First-principles data

| Compound | Symmetry | Case | Method | Remark | Theoretical band gap [eV] | experiment |
|---|---|---|---|---|---|---|
| Si2CGe | Pmn21 | +3.6% shear strain between [001] and [010] | GFN1-xTB (tight binding) | - | 0.0 | - |
| SiWN2 | P3m1, trigonal | - | PBE | - | 0.0 | - |
| h-BN | P63/mmc | +1.6% uniaxial strain along [1-100], other dimensions held | HSE06@PBE | - | 4.7 | unstrained BN (hexagonal, P63/mmc): band gap 6.4 eV (approximate) |
| GeSiN2O | Cc, monoclinic | +3% biaxial strain in (010), no Poisson relaxation | HSE06@PBE | - | 4.8 | - |
| Mg3In2N4 | C2/c, monoclinic | - | PBE | - | 0.2 | - |
| GeSi11 | Pmm2, orthorhombic | uniaxially strained by +3% along [010] | GFN1-xTB (tight binding) | - | 0.3 | - |
| Mo2Ir2NiSi4 | P3m1, trigonal | in the Mo2Co2NiSi4 lattice | PBE | - | 0.0 | - |
| LiNbO3-type zinc metagermanate | R3c, rhombohedral | under biaxial strain of +2% in the (0001) plane | PBE+D3 | - | 1.0 | - |
| 2H-WSSe | - | +1.5% [1-100]/[11-20] shear strain | HSE06@PBE | - | 1.2 | WSSe (P3m1): optical gap 1.89 eV (film, 1 layer, 4 K, reflectance contrast and photoluminescence) |
| AlB7N8 | Cm | - | PBE0@PBE | - | 5.7 | - |
| ScAlO3 | R32 | - | HSE06 | - | 6.4 | - |
| Bi2O2Se | I4/mmm | - | PW91 | - | 0.5 | - |
| chromium orthovanadate | P-421m, tetragonal | under biaxial strain of -1.2% in the (100) plane | PBE | - | 0.0 | unstrained CrVO4 (phase II): band gap 2.6 eV |
| orthorhombic silicon diselenide | - | under biaxial strain of +1.5% in the (001) plane | LDA | doubtful: it relaxed to a cell whose proportions differ from the given one's by over 8% | 1.4 | unstrained SiSe2 (phase not stated): band gap 2.4 eV |
| In5Al2NAs6 | Imm2 | - | PBE0 | - | 1.0 | - |
| cubic CaTiO3 | Pm-3m | at 3 GPa | GW (G₀W₀@PBE) | - | 3.4 | CaTiO3 (perovskite) at ambient pressure: band gap 3.5 eV (approximate value) |